Simulation summary

We ran r2SCAN meta-GGA on Ti2PbBa3O9 (space group P4mm) (under 15 GPa pressure) and found that its calculated E_g (direct) is 1.960 eV.
We ran GW (G0W0 from PBE) on WSeTe (space group P63mc) and found that its calculated E_g (direct) is 1.714 eV.
We ran HSE06@PBE on SnGe2SiO8 (space group Cmm2) (+2% biaxial strain parallel to (001)) and found that its calculated E_g (direct) is 3.020 eV.
When Sn3Ge3N8 (space group P-6) (+2% biaxial strain parallel to (0001)) is calculated with DFT (PBE), the calculated E_g (direct) is 0.258 eV.
When Al3InP2As2 (space group Pmm2) is calculated with PBE0@PBE, the calculated E_g (direct) is 2.677 eV.
We ran rev-vdW-DF2 on AlBN2 (space group Cm) (under 8 GPa pressure) and found that its calculated E_g (direct) is 2.523 eV.
We ran mBJ on zinc blende GaN (uniaxial [111] strain of +0.5%) and found that its calculated E_g (direct) is 2.883 eV. As measured, unstrained GaN (β, F-43m) has a band gap of 3.23 eV (300 K, direct).
When PbCd2ZnSe4 (space group P3m1) is calculated with revPBE+D3, the calculated E_g (direct) is 1.185 eV.
When Li2TaNbO6 (space group R-3) (at 2 GPa) is calculated with r2SCAN meta-GGA, the calculated E_g (direct) is 3.394 eV.
We ran HSE06@PBE on Al2PSb (space group R3m) (-2% uniaxial strain along [0001]) and found that its calculated E_g (direct) is 1.016 eV.
When Zn2HgSeTe2 (space group P3m1) (+4.5% (10-10) biaxial strain, out-of-plane dimension fixed) is calculated with r2SCANh, the calculated E_g (direct) is 0.658 eV.
We ran rSCAN on SnGe2Si3N8 (space group C2) and found that its calculated E_g (direct) is 3.014 eV.
We ran HSE06@PBE on Ga6InAlAs8 (space group I-42m) and found that its calculated E_g (direct) is 1.450 eV.
We ran PBE+D3(BJ) on AlInAsSb (space group P3m1) (remark: doubtful: the gap is so narrow that the bands may be crossed or inverted) and found that its calculated E_g (direct) is 0.017 eV.
We ran HSE03 on AlCuCs2Cl6 (space group Fm-3m) and found that its calculated E_g (direct) is 2.271 eV.
We ran SCAN on ZnSiN2 (space group P3m1) and found that its calculated E_g (direct) is 1.056 eV.
We ran r2SCAN meta-GGA on GaScO3 (space group Pnma) and found that its calculated E_g (direct) is 5.106 eV.
We ran GW (G0W0 from LDA) on CdI2-type SnSe2 (-1% biaxial strain parallel to (0001)) and found that its calculated E_g (direct) is 1.521 eV. In the lab, unstrained SnSe2 (CdI2 type, P-3m1) shows a smallest direct gap of 1.97 eV (single crystal, 77 K, allowed direct transitions, optical absorption edge).
When vacancy-ordered double perovskite K2TiCl6 (space group Fm-3m) is calculated with PBE0, the calculated E_g (direct) is 4.172 eV.
We ran PBEsol+D3(BJ) on Si2GeO6 (space group C222) and found that its calculated E_g (direct) is 4.619 eV.
When cubic diamond (C) (uniaxial [001] strain of -3%) is calculated with GW (G0W0 from PBEsol), the calculated E_g (direct) is 6.762 eV. In experiments on unstrained C (diamond, Fd-3m), the smallest direct gap is 7.02 eV (single crystal, 295 K, type IIb, optical).
We ran GW (G0W0 from PBE) on Al2GaPAs2 (space group P3m1) (under 1 GPa pressure) and found that its calculated E_g (direct) is 2.123 eV.
We ran DFT (PBE) on AlBiO3 (space group I4/mcm) and found that its calculated E_g (direct) is 1.720 eV.
When SnSi7C8 (space group P3m1) is calculated with HSE06@PBE, the calculated E_g (direct) is 3.534 eV.
We ran GW (G0W0 from PBE) on Cs2Ge2Cl3Br3 (space group Cm) (under 0.5 GPa pressure) and found that its calculated E_g (direct) is 1.261 eV.
We ran r2SCAN meta-GGA on InPO4 (space group Pnma) (uniaxial [010] strain of -1.2%) and found that its calculated E_g (direct) is 3.913 eV.
We ran HSE06@PBE on a sheet of GeS (biaxial in-plane strain ε = +1.2%) and found that its calculated E_g (direct) is 2.066 eV.
When Al2In2ScYN6 (space group P3m1) (uniaxial [0001] strain of +1%) is calculated with DFT (PBE), the calculated E_g (direct) is 1.882 eV.
We ran GW (G0W0 from PBE) on LiOH (space group P4/nmm) (uniaxial [100] strain of +1.5%) and found that its calculated E_g (direct) is 7.451 eV.
We ran GW (G0W0 from PBE) on sphalerite-type CdTe and found that its calculated E_g (direct) is 1.321 eV. Experimentally, CdTe (F-43m) has a band gap of 1.44 eV (cubic, direct).
We ran HSE03 on Ti2PbBaO6 (space group Amm2) (+1.5% biaxial strain parallel to (001)) and found that its calculated E_g (direct) is 3.501 eV.
When γ-AlH3 (-4.5% biaxial strain parallel to (010)) is calculated with DFT (PBE), the calculated E_g (direct) is 3.755 eV. When unstrained AlH3 (R-3c) is measured, the optical gap is 3.72 eV (powder, UV-vis diffuse reflectance absorption edge).